Relaxed structures from a DFT study of Br on Sb's site in InSb (F-43m)

They can include metastable forms and reference structures, such as a clean host or a free molecule. Learned potentials proposed many of the starting structures, and made any amorphous part.

A periodic cell (BrIn27Sb26, charge +2), relaxed in r2SCAN+rVV10 with forces of up to 0.10 eV/Å left:
54
Lattice="9.7811 0 -9.7811 0 9.7811 -9.7811 9.7811 9.7811 0" pbc="T T T"
Br 11.385 11.277 -17.933
Sb 14.712 14.683 -17.877
Sb 17.929 17.906 -17.898
Sb 11.376 8.117 -14.667
Sb 8.15 11.347 -14.673
Sb 14.704 11.464 -14.657
Sb 11.473 14.676 -14.653
Sb 17.935 14.69 -14.671
Sb 14.681 17.932 -14.675
In 6.534 13.032 -13.06
In 6.526 6.529 -13.045
In 9.804 9.773 -13.012
In 13.051 13.029 -12.997
Sb 11.361 4.898 -11.456
Sb 14.675 8.144 -11.415
Sb 8.151 8.152 -11.42
Sb 4.918 11.349 -11.443
Sb 11.423 11.401 -11.4
Sb 17.925 11.455 -11.438
Sb 8.155 14.652 -11.425
Sb 14.679 14.693 -11.42
Sb 11.451 17.908 -11.432
In 9.794 6.549 -9.789
In 6.563 9.778 -9.766
In 13.049 9.765 -9.787
In 9.785 13.031 -9.8
In 16.259 13.023 -9.796
In 13.029 16.265 -9.773
Sb 8.133 4.894 -8.224
Sb 4.9 8.129 -8.194
Sb 11.42 8.151 -8.161
Sb 8.183 11.403 -8.159
Sb 14.657 11.405 -8.165
Sb 11.416 14.635 -8.165
In 6.528 6.508 -6.516
In 13.044 6.548 -6.527
In 9.793 9.764 -6.535
In 16.27 9.779 -6.545
In 6.587 13.025 -6.529
In 13.054 13.034 -6.528
In 9.803 16.254 -6.547
In 9.646 3.401 -6.39
In 3.393 9.655 -6.384
Sb 4.901 4.871 -4.903
Sb 8.163 8.144 -4.914
Sb 11.416 11.402 -4.928
In 3.296 6.509 -3.271
In 9.764 6.511 -3.271
In 6.535 9.741 -3.271
In 13.027 9.777 -3.307
In 9.791 13.02 -3.322
In 3.454 3.445 -0.192
In 9.669 9.658 -0.122
In 6.534 6.512 -0.03

A periodic cell (BrIn27Sb26), relaxed in r2SCAN+rVV10:
54
Lattice="9.7811 0 -9.7811 0 9.7811 -9.7811 9.7811 9.7811 0" pbc="T T T"
Sb 14.663 14.734 -17.847
Sb 17.938 18.001 -17.831
In 10.119 12.461 -16.68
In 6.52 9.87 -16.172
Sb 11.189 14.559 -14.844
Sb 11.321 8.226 -14.664
Sb 14.644 11.502 -14.661
Sb 8.176 11.575 -14.68
Sb 17.923 14.709 -14.651
Sb 14.643 17.922 -14.668
In 12.925 13.177 -13.104
In 6.489 6.544 -13.005
In 12.983 6.603 -13.021
In 16.291 9.839 -13.021
In 9.665 9.871 -13.021
Sb 11.395 17.792 -11.51
Sb 11.327 4.952 -11.388
Sb 8.14 8.149 -11.378
Sb 14.659 8.2 -11.393
Sb 4.898 11.356 -11.439
Sb 11.407 11.444 -11.44
Sb 17.932 11.498 -11.374
Sb 14.676 14.631 -11.414
Sb 8.08 14.694 -11.37
In 13.051 9.868 -9.771
In 9.764 13.051 -9.813
In 13.039 16.259 -9.794
In 6.59 3.396 -9.662
In 9.702 6.534 -9.659
In 16.3 6.603 -9.725
In 6.517 9.772 -9.744
Br 2.327 10.773 -8.832
Sb 4.955 8.032 -8.158
Sb 11.432 8.193 -8.163
Sb 8.156 11.418 -8.154
Sb 11.405 14.644 -8.155
Sb 14.715 11.446 -8.131
Sb 8.314 4.802 -7.931
In 3.28 3.265 -6.509
In 6.555 6.441 -6.469
In 9.773 9.77 -6.525
In 6.554 13.053 -6.524
In 9.806 16.282 -6.528
In 12.921 6.519 -6.438
In 3.454 9.608 -6.408
Sb 8.113 8.187 -4.88
Sb 11.404 11.409 -4.905
Sb 4.827 4.923 -4.833
In 0.016 3.268 -3.283
In 9.7 6.43 -3.337
In 12.997 9.755 -3.27
In 6.478 3.27 -3.243
In 3.473 3.473 -0.205
In 9.677 9.594 -0.195

A periodic cell (BrIn27Sb26, charge -2), relaxed in r2SCAN+rVV10:
54
Lattice="9.7811 0 -9.7811 0 9.7811 -9.7811 9.7811 9.7811 0" pbc="T T T"
In 16.389 16.372 -19.537
In 10.339 10.062 -19.016
Sb 18.046 17.981 -17.957
Sb 14.817 14.664 -17.912
In 12.424 10.149 -16.909
In 13.003 16.156 -16.332
In 16.267 19.426 -16.347
In 19.494 16.26 -16.231
Sb 14.433 11.083 -14.907
Sb 11.432 8.233 -14.819
Sb 17.915 14.49 -14.665
Sb 14.659 17.788 -14.691
Sb 8.096 11.271 -14.64
Sb 11.421 14.664 -14.52
In 13.101 12.838 -13.127
In 13.011 19.427 -13.076
In 9.809 9.65 -13.022
In 16.304 9.965 -13.037
In 6.521 13.017 -13.049
In 16.301 16.151 -13.049
In 9.803 16.377 -12.943
Sb 11.409 4.919 -11.591
Sb 14.719 8.129 -11.462
Sb 4.934 11.274 -11.465
Sb 8.155 8.011 -11.41
Sb 11.395 11.347 -11.403
Sb 14.685 14.492 -11.434
Sb 8.152 14.648 -11.406
Sb 11.404 17.976 -11.298
Sb 18.157 11.121 -11.19
In 9.808 6.38 -9.761
In 13.053 9.689 -9.805
In 16.385 12.86 -9.834
In 9.803 13.025 -9.762
In 13.127 16.259 -9.846
In 6.548 9.65 -9.749
Br 11.303 3.333 -8.258
Sb 7.974 4.925 -8.16
Sb 11.408 8.063 -8.156
Sb 8.166 11.348 -8.162
Sb 14.653 11.348 -8.152
Sb 11.411 14.702 -8.156
Sb 4.746 8.244 -8.125
In 6.399 6.626 -6.54
In 9.762 9.688 -6.505
In 6.436 12.833 -6.459
In 13.017 13.021 -6.548
In 9.461 3.536 -6.218
Sb 4.88 4.869 -4.907
Sb 11.419 11.345 -4.909
Sb 8.103 8.132 -4.838
In 3.242 6.622 -3.388
In 9.734 12.86 -3.183
In 3.569 3.535 -0.32

A periodic cell (BrIn27Sb26, charge -1, atomic moments summing to 0.5 μB), relaxed in r2SCAN+rVV10:
54
Lattice="9.7811 0 -9.7811 0 9.7811 -9.7811 9.7811 9.7811 0" pbc="T T T"
In 9.744 10.232 -19.067
Sb 14.711 14.759 -17.867
Sb 17.84 17.992 -17.876
In 9.981 12.308 -16.905
In 19.484 16.295 -16.35
In 16.146 19.496 -16.185
Sb 11.087 14.421 -14.949
Sb 8.152 11.415 -14.811
Sb 11.327 8.185 -14.725
Sb 17.891 14.696 -14.652
Sb 14.709 11.475 -14.588
Sb 14.462 17.87 -14.611
In 12.874 13.138 -13.161
In 12.991 6.567 -13.075
In 9.682 9.825 -13.062
In 19.513 13.012 -13.06
In 16.353 9.792 -12.997
In 9.942 16.295 -13.009
In 16.208 16.31 -13.03
Sb 5.041 11.387 -11.558
Sb 11.378 11.415 -11.453
Sb 11.362 4.898 -11.434
Sb 8.127 8.118 -11.424
Sb 14.643 8.167 -11.427
Sb 17.91 11.454 -11.351
Sb 8.161 14.717 -11.43
Sb 14.527 14.689 -11.446
Sb 11.192 18.146 -11.189
In 6.467 3.371 -9.806
In 16.323 6.579 -9.79
In 6.516 9.754 -9.759
In 13.023 9.822 -9.791
In 9.755 13.042 -9.806
In 12.941 16.397 -9.822
In 9.718 6.491 -9.733
Br 3.002 11.009 -8.619
Sb 11.399 8.149 -8.178
Sb 8.159 11.389 -8.152
Sb 14.677 11.42 -8.159
Sb 11.378 14.683 -8.169
Sb 8.261 4.73 -8.083
Sb 5.036 7.954 -8.143
In 13.024 13.042 -6.554
In 6.663 6.387 -6.463
In 12.857 6.414 -6.468
In 9.772 9.743 -6.504
In 6.536 13.023 -6.534
In 3.602 9.544 -6.324
Sb 4.856 4.891 -4.89
Sb 11.398 11.412 -4.898
Sb 8.187 8.116 -4.829
In 6.63 3.296 -3.373
In 12.915 9.775 -3.141
In 3.641 3.53 -0.298

A periodic cell (BrIn27Sb26, charge +1, atomic moments summing to 0.5 μB), relaxed in r2SCAN+rVV10:
54
Lattice="9.7811 0 -9.7811 0 9.7811 -9.7811 9.7811 9.7811 0" pbc="T T T"
Br 11.41 11.304 -17.956
Sb 14.685 14.671 -17.922
Sb 17.923 17.904 -17.909
Sb 11.384 8.131 -14.671
Sb 8.157 11.384 -14.683
Sb 14.688 11.437 -14.679
Sb 11.443 14.67 -14.68
Sb 17.932 14.672 -14.675
Sb 14.681 17.929 -14.681
In 6.527 6.524 -13.047
In 9.793 9.786 -13.031
In 13.044 13.033 -13.032
Sb 11.398 4.894 -11.432
Sb 14.673 8.138 -11.422
Sb 8.159 8.151 -11.425
Sb 4.907 11.387 -11.432
Sb 11.422 11.406 -11.411
Sb 17.92 11.441 -11.442
Sb 8.156 14.652 -11.43
Sb 14.681 14.67 -11.426
Sb 11.454 17.902 -11.443
In 9.795 6.539 -9.798
In 6.555 9.79 -9.795
In 13.049 9.77 -9.793
In 9.784 13.031 -9.793
In 16.291 13.039 -9.781
In 13.043 16.265 -9.78
Sb 8.16 4.898 -8.192
Sb 4.912 8.135 -8.203
Sb 11.425 8.147 -8.163
Sb 8.171 11.404 -8.157
Sb 14.669 11.404 -8.167
Sb 11.417 14.644 -8.16
In 9.715 3.32 -6.468
In 6.522 6.509 -6.531
In 13.053 6.53 -6.529
In 9.796 9.764 -6.537
In 16.289 9.783 -6.533
In 6.553 13.034 -6.54
In 13.052 13.026 -6.529
In 9.797 16.264 -6.535
In 3.352 9.667 -6.449
Sb 4.899 4.878 -4.911
Sb 8.16 8.139 -4.915
Sb 11.415 11.402 -4.913
In 6.527 3.253 -3.283
In 3.282 6.508 -3.282
In 9.772 6.504 -3.277
In 6.524 9.746 -3.279
In 13.051 9.785 -3.292
In 9.8 13.036 -3.293
In 3.339 3.32 -0.09
In 9.679 9.652 -0.126
In 6.531 6.502 -0.03

A periodic cell (BrIn27Sb26, charge +2), relaxed in r2SCAN+rVV10:
54
Lattice="9.7811 0 -9.7811 0 9.7811 -9.7811 9.7811 9.7811 0" pbc="T T T"
Br 11.432 11.332 -17.999
Sb 14.666 14.668 -17.893
Sb 17.925 17.92 -17.904
Sb 11.365 8.137 -14.681
Sb 8.119 11.376 -14.654
Sb 14.684 11.45 -14.663
Sb 17.919 14.687 -14.69
Sb 14.678 17.939 -14.699
Sb 11.476 14.691 -14.636
In 16.297 16.314 -13.065
In 13.03 6.514 -13.038
In 9.802 9.799 -13.023
In 13.039 13.015 -12.993
Sb 11.351 4.884 -11.43
Sb 14.648 8.142 -11.412
Sb 8.145 8.154 -11.449
Sb 4.89 11.349 -11.435
Sb 11.403 11.409 -11.388
Sb 17.91 11.453 -11.44
Sb 8.14 14.672 -11.405
Sb 14.684 14.681 -11.429
Sb 11.472 17.909 -11.429
In 16.281 6.521 -9.79
In 9.769 6.558 -9.8
In 6.551 9.779 -9.79
In 13.023 9.76 -9.784
In 9.757 13.037 -9.787
In 16.245 13.016 -9.784
In 13.028 16.245 -9.773
Sb 8.102 4.912 -8.217
Sb 4.896 8.125 -8.213
Sb 11.384 8.153 -8.16
Sb 8.149 11.401 -8.158
Sb 14.626 11.404 -8.165
Sb 11.4 14.636 -8.161
In 16.27 9.806 -6.559
In 6.494 6.518 -6.502
In 13.027 6.562 -6.542
In 9.758 9.766 -6.53
In 6.549 13.032 -6.535
In 13.025 13.032 -6.517
In 9.793 16.266 -6.546
In 3.394 9.654 -6.416
In 9.557 3.508 -6.301
Sb 4.862 4.88 -4.894
Sb 8.145 8.135 -4.897
Sb 11.383 11.399 -4.922
In 6.512 9.745 -3.26
In 13.026 9.786 -3.324
In 9.77 13.04 -3.32
In 6.496 3.282 -3.247
In 9.765 6.525 -3.247
In 9.655 9.642 -0.161
In 3.379 3.365 -0.136

A periodic cell (BrIn27Sb26), relaxed in r2SCAN+rVV10:
54
Lattice="9.7811 0 -9.7811 0 9.7811 -9.7811 9.7811 9.7811 0" pbc="T T T"
Sb 14.769 14.764 -17.846
Sb 17.875 17.974 -17.824
In 16.123 19.476 -16.182
Sb 11.068 14.374 -14.987
Sb 11.399 8.191 -14.707
Sb 8.102 11.348 -14.718
Sb 14.759 11.48 -14.582
Sb 17.933 14.711 -14.646
Sb 14.444 17.839 -14.622
In 12.87 13.118 -13.195
In 13.036 6.553 -13.053
In 9.871 16.258 -13.06
In 9.744 9.792 -13.041
In 16.217 16.307 -13.049
Sb 5.032 11.353 -11.534
Sb 14.504 14.697 -11.491
Sb 11.433 4.886 -11.395
Sb 8.144 8.104 -11.443
Sb 14.672 8.168 -11.406
Sb 11.409 11.412 -11.449
Sb 17.921 11.517 -11.389
Sb 8.178 14.688 -11.405
Sb 11.187 18.105 -11.232
In 9.772 6.52 -9.768
In 16.363 6.593 -9.785
In 6.563 9.747 -9.772
In 13.045 9.821 -9.781
In 9.791 13.025 -9.795
In 16.206 13.165 -9.843
In 12.93 16.377 -9.838
In 9.63 0.447 -9.328
Br 2.708 11.099 -8.493
Sb 8.172 4.843 -8.164
Sb 5.011 7.986 -8.193
Sb 11.421 8.153 -8.17
Sb 8.182 11.386 -8.156
Sb 14.702 11.42 -8.161
Sb 11.406 14.671 -8.163
In 9.582 2.561 -7.168
In 13.054 13.035 -6.55
In 6.608 6.444 -6.464
In 12.85 6.377 -6.487
In 9.8 9.761 -6.511
In 6.595 13.027 -6.519
In 9.782 16.297 -6.536
In 3.648 9.565 -6.337
Sb 4.876 4.884 -4.884
Sb 8.188 8.137 -4.861
Sb 11.423 11.417 -4.899
In 0.023 3.277 -3.281
In 6.608 3.299 -3.323
In 6.596 9.776 -3.194
In 12.918 9.761 -3.156
In 3.69 3.49 -0.24

A periodic cell (BrIn27Sb26), relaxed in r2SCAN+rVV10:
54
Lattice="9.7811 0 -9.7811 0 9.7811 -9.7811 9.7811 9.7811 0" pbc="T T T"
Br 11.402 11.301 -17.964
Sb 14.672 14.67 -17.949
Sb 17.922 17.908 -17.909
Sb 11.393 8.144 -14.667
Sb 8.168 11.411 -14.684
Sb 14.681 11.419 -14.684
Sb 11.416 14.669 -14.694
Sb 17.934 14.661 -14.675
Sb 14.678 17.925 -14.685
In 13.037 13.04 -13.052
In 6.528 6.52 -13.049
In 9.778 9.788 -13.042
In 9.785 16.29 -13.049
Sb 11.423 4.897 -11.413
Sb 8.163 8.146 -11.423
Sb 14.675 8.13 -11.433
Sb 4.901 11.416 -11.417
Sb 11.422 11.406 -11.418
Sb 17.927 11.424 -11.436
Sb 8.149 14.655 -11.438
Sb 14.682 14.66 -11.427
Sb 11.454 17.908 -11.442
In 6.531 3.266 -9.776
In 9.794 6.528 -9.795
In 6.543 9.791 -9.81
In 13.059 9.768 -9.799
In 9.782 13.036 -9.8
In 6.539 16.288 -9.802
In 13.052 16.273 -9.783
Sb 8.177 4.898 -8.164
Sb 4.916 8.147 -8.197
Sb 11.425 8.152 -8.163
Sb 8.166 11.406 -8.16
Sb 14.679 11.405 -8.165
Sb 11.418 14.651 -8.159
In 6.521 0.008 -6.516
In 3.276 3.249 -6.525
In 9.758 3.265 -6.518
In 6.51 6.506 -6.548
In 13.052 6.518 -6.533
In 3.316 9.688 -6.487
In 9.789 9.766 -6.529
In 6.532 13.042 -6.545
In 9.796 16.274 -6.524
Sb 4.903 4.883 -4.904
Sb 8.153 8.129 -4.914
Sb 11.418 11.403 -4.904
In 3.287 0.009 -3.278
In 6.521 3.236 -3.286
In 0.026 3.263 -3.272
In 3.262 6.503 -3.294
In 6.528 9.755 -3.28
In 9.708 9.665 -0.094
In 3.286 3.269 -0.043

A periodic cell (BrIn27Sb26, charge -2), relaxed in r2SCAN+rVV10:
54
Lattice="9.7811 0 -9.7811 0 9.7811 -9.7811 9.7811 9.7811 0" pbc="T T T"
Sb 14.694 14.693 -17.905
Sb 17.886 17.959 -17.882
In 10.315 11.809 -16.691
In 19.509 16.31 -16.271
In 12.737 10.172 -16.154
In 16.169 19.465 -16.211
Sb 11.112 14.399 -14.906
Sb 8.218 11.302 -14.769
Sb 11.347 8.154 -14.624
Sb 14.689 11.47 -14.579
Sb 17.89 14.684 -14.634
Sb 14.499 17.821 -14.634
In 13.025 6.544 -13.055
In 12.95 13.182 -13.1
In 9.909 16.308 -13.065
In 16.213 16.285 -12.984
In 12.958 19.543 -12.962
In 9.657 9.687 -12.938
Sb 5.181 11.388 -11.713
Sb 11.378 11.412 -11.463
Sb 11.373 4.897 -11.427
Sb 14.652 8.161 -11.399
Sb 17.85 11.464 -11.398
Sb 8.189 14.718 -11.428
Sb 8.089 8.032 -11.271
Sb 14.55 14.719 -11.327
Sb 11.2 18.114 -11.265
In 16.327 6.559 -9.769
In 13.023 9.839 -9.782
In 9.796 13.053 -9.79
In 6.548 3.414 -9.717
In 3.207 6.718 -9.747
In 6.444 9.759 -9.715
In 9.716 6.386 -9.617
In 9.673 0.501 -9.36
Br 2.893 10.95 -9.296
Sb 11.401 8.15 -8.166
Sb 8.158 11.406 -8.164
Sb 11.392 14.727 -8.15
Sb 14.693 11.423 -8.142
Sb 4.78 8.284 -7.96
Sb 8.375 4.605 -7.882
In 6.566 6.488 -6.641
In 12.858 6.381 -6.487
In 9.753 9.751 -6.5
In 6.534 13.015 -6.509
In 13.03 13.059 -6.546
Sb 4.894 4.93 -4.934
Sb 8.135 8.098 -4.882
Sb 11.408 11.408 -4.907
In 6.744 3.355 -3.489
In 6.538 9.768 -3.251
In 9.752 13.006 -3.268
In 3.736 3.535 -0.472

A periodic cell (BrIn64Sb63, charge +2), relaxed in r2SCAN+rVV10 with forces of up to 0.11 eV/Å left:
128
Lattice="-13.0415 0 13.0415 0 13.0415 13.0415 -13.0415 13.0415 0" pbc="T T T"
In -9.774 6.507 3.268
In -3.268 6.526 3.269
In -6.517 9.777 3.274
In -0.163 3.417 3.421
In -9.653 12.908 3.402
Sb -4.891 4.885 4.887
Sb -8.15 8.144 4.891
Sb -11.456 11.392 4.908
Sb -14.688 14.618 4.907
In -9.774 3.267 6.506
In -3.266 3.268 6.526
In -6.515 6.518 6.522
In -0.012 6.526 6.528
In -16.301 9.786 6.52
In -9.765 9.773 6.528
In -3.266 9.773 6.524
In -6.515 13.03 6.528
In -13.031 13.046 6.568
In -9.782 16.298 6.573
Sb -8.15 4.886 8.146
Sb -4.89 8.144 8.15
Sb -11.415 8.151 8.149
Sb -17.93 14.662 8.149
Sb -14.676 11.408 8.159
Sb -8.148 11.409 8.155
Sb -11.408 14.671 8.181
Sb -14.67 17.927 8.152
In -6.509 3.268 9.77
In -9.766 6.529 9.769
In -3.264 6.518 9.777
In -19.565 9.787 9.784
In -13.035 9.785 9.785
In -6.514 9.773 9.777
In -0.016 9.777 9.777
In -16.299 13.046 9.789
In -9.772 13.031 9.795
In -3.264 13.03 9.777
In -13.048 16.308 9.794
In -6.525 16.297 9.785
In -9.787 19.563 9.79
Sb -11.463 4.909 11.388
Sb -8.149 8.15 11.412
Sb -14.68 8.159 11.405
Sb -17.928 11.408 11.41
Sb -11.412 11.411 11.415
Sb -4.893 11.41 11.41
Sb -21.171 14.618 11.389
Sb -14.668 14.668 11.415
Sb -8.153 14.673 11.413
Sb -17.929 17.927 11.412
Sb -11.409 17.929 11.413
Sb -14.673 21.186 11.41
In -9.589 3.45 12.85
In -0.125 12.919 12.926
In -6.509 6.529 13.031
In -13.037 6.569 13.046
In -16.301 9.785 13.049
In -9.772 9.79 13.033
In -3.265 9.775 13.027
In -13.038 13.042 13.046
In -6.534 13.031 13.033
In -16.288 16.309 13.035
In -9.785 16.297 13.044
In -3.311 16.296 13.039
In -13.05 19.549 13.033
In -6.529 19.563 13.046
In -9.792 22.784 13.049
In -19.518 13.048 13.058
Sb -14.688 4.903 14.619
Sb -21.184 11.4 14.632
Sb -17.935 8.151 14.668
Sb -11.41 8.177 14.672
Sb -14.668 11.412 14.67
Sb -8.153 11.412 14.673
Br -24.478 14.598 14.686
Sb -17.899 14.672 14.675
Sb -11.411 14.67 14.671
Sb -4.919 14.671 14.668
Sb -21.17 17.95 14.726
Sb -14.669 17.93 14.675
Sb -8.154 17.929 14.668
Sb -17.929 21.193 14.677
Sb -11.411 21.164 14.671
Sb -14.686 24.437 14.715
In -9.787 6.569 16.299
In -13.05 9.79 16.31
In -6.524 9.785 16.297
In -16.287 13.031 16.312
In -9.785 13.043 16.298
In -3.307 13.045 16.29
In -19.509 16.295 16.303
In -13.039 16.297 16.298
In -6.534 16.308 16.306
In -16.295 19.561 16.298
In -13.035 22.778 16.295
Sb -14.671 8.15 17.93
Sb -17.929 11.411 17.933
Sb -11.41 11.411 17.928
Sb -21.18 14.72 17.946
Sb -14.669 14.674 17.931
Sb -8.153 14.669 17.927
Sb -24.402 17.944 17.948
Sb -17.923 17.942 17.941
Sb -11.414 17.929 17.929
Sb -21.186 21.2 17.941
Sb -14.676 21.189 17.938
Sb -17.939 24.449 17.935
In -13.051 13.03 19.548
In -9.789 9.785 19.561
In -6.528 13.046 19.558
In -16.299 16.297 19.56
In -19.559 19.567 19.567
In -13.036 19.56 19.556
Sb -14.675 11.409 21.188
Sb -17.931 14.676 21.194
Sb -11.413 14.671 21.161
Sb -21.186 17.942 21.203
Sb -14.68 17.941 21.184
Sb -24.45 21.192 21.195
Sb -17.932 21.201 21.193
Sb -21.191 24.449 21.187
In -9.797 13.045 22.778
In -13.042 16.294 22.771
In -16.306 19.567 22.819
Sb -14.681 14.717 24.442
Sb -17.942 17.943 24.445
Sb -21.19 21.193 24.45
Sb -24.416 24.443 24.444

A periodic cell (BrIn64Sb63, charge +1, atomic moments summing to 0.5 μB), relaxed in r2SCAN+rVV10:
128
Lattice="-13.0415 0 13.0415 0 13.0415 13.0415 -13.0415 13.0415 0" pbc="T T T"
In -6.521 6.518 0.006
In -6.528 3.266 3.268
In -9.776 6.508 3.27
In -6.516 9.781 3.267
In -0.1 3.356 3.357
In -9.668 12.913 3.375
Sb -4.889 4.895 4.886
Sb -8.152 8.153 4.885
Sb -11.454 11.397 4.906
Sb -14.68 14.634 4.9
In -6.52 0.005 6.519
In -9.774 3.268 6.515
In -3.26 3.273 6.52
In -13.037 6.518 6.521
In -6.518 6.529 6.519
In -0.006 6.523 6.518
In -16.302 9.783 6.526
In -9.773 9.777 6.526
In -3.266 9.782 6.521
In -6.521 13.037 6.522
In -13.04 13.051 6.561
In -9.786 16.302 6.558
Sb -8.148 4.896 8.146
Sb -4.891 8.153 8.149
Sb -17.93 14.675 8.149
Sb -11.415 8.152 8.153
Sb -14.675 11.408 8.158
Sb -8.152 11.415 8.152
Sb -11.408 14.672 8.175
Sb -14.668 17.934 8.151
In -6.517 3.275 9.776
In -16.303 6.525 9.783
In -9.771 6.526 9.777
In -3.265 6.524 9.777
In -19.562 9.782 9.785
In -13.036 9.788 9.785
In -6.519 9.781 9.778
In -0.013 9.774 9.773
In -16.299 13.05 9.782
In -9.775 13.037 9.794
In -3.268 13.036 9.777
In -13.046 16.308 9.791
In -6.524 16.3 9.787
In -9.785 19.559 9.783
Sb -11.447 4.902 11.401
Sb -14.675 8.16 11.405
Sb -8.152 8.155 11.412
Sb -17.925 11.411 11.407
Sb -11.41 11.414 11.415
Sb -4.893 11.413 11.412
Sb -21.179 14.639 11.399
Sb -14.668 14.671 11.415
Sb -8.15 14.674 11.414
Sb -17.929 17.933 11.413
Sb -11.408 17.93 11.415
Sb -14.672 21.188 11.411
In -9.684 3.357 12.941
In -0.125 12.907 12.918
In -6.521 6.523 13.033
In -13.039 6.56 13.042
In -16.297 9.787 13.045
In -9.775 9.793 13.039
In -3.27 9.772 13.033
In -13.036 13.045 13.044
In -6.532 13.036 13.037
In -19.524 13.053 13.044
In -16.292 16.311 13.037
In -9.782 16.299 13.045
In -3.297 16.303 13.048
In -13.051 19.55 13.037
In -9.789 22.782 13.048
Sb -14.676 4.899 14.631
Sb -21.178 11.398 14.627
Sb -17.93 8.153 14.668
Sb -11.409 8.172 14.67
Sb -14.667 11.416 14.671
Sb -8.151 11.414 14.675
Br -24.453 14.589 14.668
Sb -17.907 14.674 14.673
Sb -11.41 14.673 14.674
Sb -4.913 14.672 14.669
Sb -21.185 17.94 14.708
Sb -14.67 17.93 14.677
Sb -8.152 17.929 14.671
Sb -17.935 21.19 14.677
Sb -11.412 21.164 14.673
Sb -14.69 24.434 14.713
In -16.3 6.526 16.306
In -9.783 6.558 16.301
In -13.043 9.791 16.306
In -6.524 9.786 16.301
In -16.291 13.038 16.309
In -9.782 13.044 16.3
In -3.3 13.049 16.301
In -19.526 16.301 16.298
In -13.039 16.3 16.302
In -16.302 19.559 16.301
In -13.039 22.78 16.3
Sb -14.67 8.156 17.931
Sb -17.931 11.416 17.929
Sb -11.408 11.415 17.931
Sb -21.187 14.71 17.938
Sb -14.668 14.675 17.932
Sb -8.152 14.671 17.932
Sb -24.414 17.937 17.938
Sb -17.928 17.937 17.939
Sb -11.413 17.928 17.933
Sb -21.186 21.197 17.938
Sb -14.678 21.186 17.941
Sb -17.935 24.447 17.938
In -9.783 9.785 19.56
In -13.049 13.035 19.555
In -16.299 16.299 19.561
In -19.561 19.565 19.567
Sb -14.675 11.413 21.191
Sb -17.934 14.677 21.191
Sb -11.413 14.673 21.169
Sb -21.186 17.936 21.198
Sb -14.678 17.938 21.189
Sb -24.448 21.191 21.19
Sb -17.931 21.195 21.195
Sb -21.187 24.45 21.189
In -9.785 13.051 22.787
In -13.037 16.302 22.787
Sb -14.683 14.712 24.442
Sb -17.936 17.937 24.448
Sb -21.188 21.185 24.45
Sb -24.412 24.434 24.434

A periodic cell (BrIn27Sb26, charge +2), relaxed in HSE06:
54
Lattice="9.7811 0 -9.7811 0 9.7811 -9.7811 9.7811 9.7811 0" pbc="T T T"
Br 11.383 11.285 -17.929
Sb 14.711 14.683 -17.88
Sb 17.929 17.906 -17.901
Sb 11.378 8.12 -14.667
Sb 8.146 11.347 -14.67
Sb 14.699 11.455 -14.659
Sb 11.473 14.675 -14.657
Sb 17.937 14.684 -14.674
Sb 14.682 17.932 -14.675
In 6.528 6.529 -13.047
In 9.804 9.776 -13.014
In 13.05 13.028 -13.001
Sb 11.364 4.9 -11.454
Sb 14.675 8.142 -11.415
Sb 8.152 8.15 -11.421
Sb 4.918 11.349 -11.445
Sb 11.424 11.399 -11.404
Sb 17.924 11.448 -11.437
Sb 8.158 14.653 -11.422
Sb 14.682 14.687 -11.421
Sb 11.451 17.908 -11.431
In 9.792 6.55 -9.789
In 6.56 9.78 -9.769
In 13.049 9.766 -9.788
In 9.787 13.03 -9.798
In 16.264 13.023 -9.793
In 13.031 16.263 -9.774
Sb 8.135 4.893 -8.219
Sb 4.903 8.127 -8.197
Sb 11.421 8.147 -8.162
Sb 8.179 11.403 -8.159
Sb 14.661 11.401 -8.166
Sb 11.416 14.638 -8.162
In 6.528 6.509 -6.517
In 13.046 6.551 -6.528
In 9.793 9.764 -6.536
In 16.274 9.779 -6.546
In 6.58 13.024 -6.528
In 13.054 13.033 -6.53
In 9.803 16.257 -6.544
In 9.623 3.419 -6.366
In 3.404 9.641 -6.381
Sb 4.9 4.872 -4.905
Sb 8.163 8.141 -4.911
Sb 11.415 11.402 -4.925
In 6.535 3.256 -3.277
In 3.293 6.511 -3.273
In 9.767 6.509 -3.271
In 6.532 9.743 -3.27
In 13.028 9.779 -3.304
In 9.791 13.02 -3.317
In 3.471 3.459 -0.209
In 9.659 9.65 -0.131
In 6.534 6.513 -0.028

A periodic cell (BrIn27Sb26, charge +1, net moment 1 μB), relaxed in HSE06:
54
Lattice="9.7811 0 -9.7811 0 9.7811 -9.7811 9.7811 9.7811 0" pbc="T T T"
Br 11.41 11.295 -17.956
Sb 14.687 14.672 -17.924
Sb 17.923 17.904 -17.908
Sb 11.384 8.131 -14.671
Sb 8.152 11.384 -14.678
Sb 14.687 11.437 -14.676
Sb 11.441 14.672 -14.679
Sb 17.933 14.669 -14.677
Sb 14.682 17.926 -14.682
In 6.529 6.524 -13.05
In 9.79 9.787 -13.033
In 13.041 13.036 -13.032
Sb 11.399 4.896 -11.434
Sb 8.16 8.148 -11.426
Sb 14.675 8.139 -11.425
Sb 4.91 11.386 -11.436
Sb 11.422 11.403 -11.414
Sb 17.924 11.44 -11.441
Sb 8.156 14.654 -11.429
Sb 14.684 14.669 -11.427
Sb 11.454 17.905 -11.442
In 9.794 6.537 -9.796
In 6.553 9.789 -9.797
In 13.052 9.77 -9.793
In 9.785 13.032 -9.797
In 16.291 13.038 -9.781
In 13.042 16.264 -9.784
Sb 8.155 4.897 -8.189
Sb 4.911 8.133 -8.205
Sb 11.424 8.148 -8.163
Sb 8.17 11.403 -8.16
Sb 14.672 11.402 -8.166
Sb 11.418 14.645 -8.162
In 9.701 3.327 -6.455
In 6.521 6.511 -6.53
In 13.052 6.531 -6.532
In 9.792 9.767 -6.534
In 16.29 9.784 -6.531
In 6.551 13.036 -6.541
In 13.053 13.028 -6.529
In 9.796 16.264 -6.535
In 3.368 9.655 -6.435
Sb 4.898 4.878 -4.909
Sb 8.159 8.138 -4.912
Sb 11.416 11.401 -4.912
In 6.527 3.255 -3.281
In 3.28 6.509 -3.282
In 9.774 6.506 -3.275
In 6.526 9.751 -3.278
In 13.053 9.785 -3.292
In 9.801 13.038 -3.294
In 3.352 3.328 -0.103
In 9.667 9.641 -0.134
In 6.531 6.506 -0.029
